DFT results

Ca3PbF8 [P4/mmm, No. 123], Bi dopant on a Pb site (Bi_Pb), 1 of 4 replaced by SevenNet-0 (machine-learned potential) -> energy of substitution 1.1 eV
PtNiCuAl2 (11-20) [P3m1, No. 156], thickness t = 8.1 Å by DFT (PBEsol) -> surface energy γ 1.7 J m⁻²
YSc2InN4 [I-4m2, No. 119] by HSEsol -> computed width of the largest electronic gap close to E_F 1.694 eV, computed E_LUMO − E_HOMO 1.694 eV
MgZn4O5 [R3m, No. 160], Ga dopant on a Zn site (Ga_Zn) (site 4 of 4), Ga doping level: 8.33% by DFT (PBEsol) -> computed width of the largest electronic gap close to E_F 0.518 eV, computed E_LUMO − E_HOMO 0.000 eV; vs expt.: Mg0.2Zn0.8O (wurtzite, P63mc): band gap 3.58 eV (film, 300 K, UV-Vis transmittance and reflectance)
Pt2NiCd [C2/m, No. 12] by PET-OMat-S (machine-learned potential) -> lowest zone-centre optic mode frequency (negative when imaginary) 86.30 cm⁻¹
Ga2AlP3 (11-20) [P3m1, No. 156], thickness t = 5.7 Å by PW91 (remark: doubtful: it includes the strain energy of another functional's geometry) -> surface energy γ 0.8 J m⁻²
SnCuO2 [P4mm], sheet, 2 layers by r2SCAN+D3(BJ) -> cleavage energy 0.3 J m⁻²
Hf4CN3 [Cmmm, No. 65] by WC -> density of electronic states g(E) within roughly 0.4 eV on either side of the Fermi level 0.265 states/eV per atom
Ti2MnFe9N3 [P-3m1, No. 164] by rSCAN (remark: doubtful) -> total magnetic moment per atom 1.4 μB per atom
3C-SiC, neutral C vacancy defect (Vac_C), supercell of 54 atoms, under silicon-rich conditions by DFT-LDA -> energy of formation 3.8 eV
CsCl-type RuSi [Pm-3m, No. 221], neutral Si-on-Ru antisite defect (Si_Ru), supercell of 32 atoms, under silicon-rich conditions by MACE-MPA-0 (machine-learned potential) -> energy of formation 2.6 eV
C54 TiGe2 [Fddd], (001) surface, 8.8 Å film by DFT (PBE) -> surface energy γ 1.5 J m⁻²
ZrSi2 [Cmcm], (110) surface, 3.6 Å film by DFT-LDA (remark: doubtful) -> density of electronic states g(E) within roughly 0.2 eV on either side of the Fermi level 0.698 states/eV per atom
Ti4CrMoN6 [C2/m, No. 12] by DFT (PBE) -> density of electronic states g(E) within roughly 0.4 eV on either side of the Fermi level 0.445 states/eV per atom, DOS spin polarization near E_F 1.74 %, max. atomic spin moment m_s 2.119 Bohr magnetons
hexagonal LiO [P63/mmc], (11-20) surface, 4.7 Å film by DFT (PBE) -> CBM depth below vacuum 2.5 eV
LiMnVO4 [Cmcm, No. 63] by DFT-LDA (remark: not the ground state; doubtful: it includes the strain energy of another functional's geometry) -> formation energy from the elements -2.5 eV/atom
rock salt ZnO by HSE06@PBE -> computed band gap E_g 2.7 eV; vs expt.: ZnO (phase not stated): band gap 3.37 eV (intrinsic ZnO)
delta1-MoN (11-20), thickness t = 5.7 Å by DFT (PBE) -> nearest-neighbor distance averaged over all atoms 2.089 angstrom, film thickness measured between the outermost atomic centers 4.154 angstrom, closest atom–atom distance 2.057 angstrom
MnAu2 [I4/mmm, No. 139] by DFT (PBE) -> density of electronic states g(E) within roughly 0.4 eV on either side of the Fermi level 0.357 states/eV per atom, DOS spin polarization near E_F -5.53 %, max. atomic spin moment m_s 3.887 Bohr magnetons; vs expt.: ordered moment 3.04 μB (tetragonal, for Mn, 290 K)
Pb3SSeTe (11-20) [P3m1, No. 156], thickness t = 6.5 Å by PW91 -> computed lowest direct band-gap energy E_dir 0.829 eV
Cd2Be3S4Te [Cm], Cl substituting for S (site 1 of 4), 1 in 12 by MACE-MPA-0 (machine-learned potential) -> energy of substitution 0.6 eV
GeSn3O8 [P3] by HSE06@PBE -> computed band gap E_g 3.7 eV
NbSi2C3 [P3m1, No. 156], neutral native Nb interstitial (Nb_i), 24-atom supercell by SCAN -> density of electronic states g(E) within roughly 0.4 eV on either side of the Fermi level 0.233 states/eV per atom
Ge5Si2C5 [Pm], neutral Si vacancy (3-fold site), 24-atom cell by DFT (PBEsol) -> density of electronic states g(E) within roughly 0.4 eV on either side of the Fermi level 0.163 states/eV per atom